[DFT-PBE] CuAu3 (space group Pm-3m) (remark: doubtful): D(E) averaged from about 0.2 eV below to about 0.2 eV above EF = 0.315 states/eV per atom, Fermi velocity averaged over the Fermi surface = 8.273 10⁵ m/s
[BLYP] manganese(II) selenide (MnSe) (space group P6_3/mmc): cell volume per atom = 21 A^3/atom; vs measured: MnSe (P63mc): volume 24.70 Å³/atom (diffraction)
[DFT-PBEsol] ScGa3Al2As6 (space group P3m1): hole effective mass (harmonic mean over directions) = 0.257 m_e
[DFT-PBE] ordered Mg0.5Zn0.5O (space group P3m1), (0001) plane strained biaxially by +2%: calculated smallest valence-to-conduction band gap at the same k-point = 1.593 eV; vs measured: Mg0.5Zn0.5O (alloy, P63mc): band gap 4.5 eV (film)
[PW91] NaSn2As2 (space group R-3m), +2.4% uniaxial strain along [1-100]: D(E) averaged from about 0.2 eV below to about 0.2 eV above EF = 0.282 states/eV per atom, strain energy per atom = 1.504 meV atom⁻¹, uniaxial tensile stress (negative in compression) = 0.857 GPa
[GFN1-xTB (tight binding)] rock-salt InN (space group Fm-3m), -2.25% biaxial strain in the (001) plane, other dimensions held: lowest zone-center optical phonon frequency (negative if imaginary) = 236.6 1/cm
[PET-MAD-S 1.6 (machine-learned potential)] arsenic(III) sulfide (As2S3), 2D sheet, uniaxial ΔL/L0 = -2% along the in-plane direction orthogonal to a shortest lattice vector (remark: doubtful: it relaxed to a cell whose proportions differ from the given one's by over 8%): lowest zone-center optical phonon frequency (negative if imaginary) = 30.56 1/cm
[DFT-PBEsol] B3PAs2 (space group Imm2) (remark: without LO-TO splitting): highest Γ-point phonon frequency = 776 1/cm
[DFT-PBEsol] TaPF (space group P3m1): D(E) averaged from about 0.2 eV below to about 0.2 eV above EF = 0.645 states/eV per atom, Fermi velocity averaged over the Fermi surface = 3.757 10⁵ m/s
[DFT-PBE] Cs3CuF5 (space group P4/mbm), under uniaxial strain of +3% in the [110] direction: largest local magnetic moment (spin contribution) = 0.665 Bohr magnetons, strain energy per atom = 1.231 meV atom⁻¹, uniaxial tensile stress (negative in compression) = 0.692 GPa
[mBJ] Ca2LaTaO6 (space group Pmm2), at p = 2 GPa (remark: doubtful): effective mass of electrons = 1.82 m_e
[PBE+D3(BJ)] InGaSeTe (space group R3m), -1.2% biaxial strain in the (0001) plane: strain energy per atom = 2.287 meV atom⁻¹, average of the two in-plane principal stresses (tension taken as positive) = -1.008 GPa
[rSCAN] GeCSi6 (space group Cm), -3.6% biaxial strain in the (100) plane, other dimensions held: D(E) averaged from about 0.2 eV below to about 0.2 eV above EF = 0.089 states/eV per atom
[DFT-PBEsol] ordered AlP0.4As0.6 (space group Imm2) (remark: doubtful): effective mass of electrons = 0.31 m_e
[SevenNet-0 (machine-learned potential)] TaSiC2 (space group P6_3mc): heat of formation = -0.1 eV per atom
[DFT-PBE] Mn2SnMoO7 (space group Cm), (001) plane strained biaxially by +2%: largest local magnetic moment (spin contribution) = 4.605 Bohr magnetons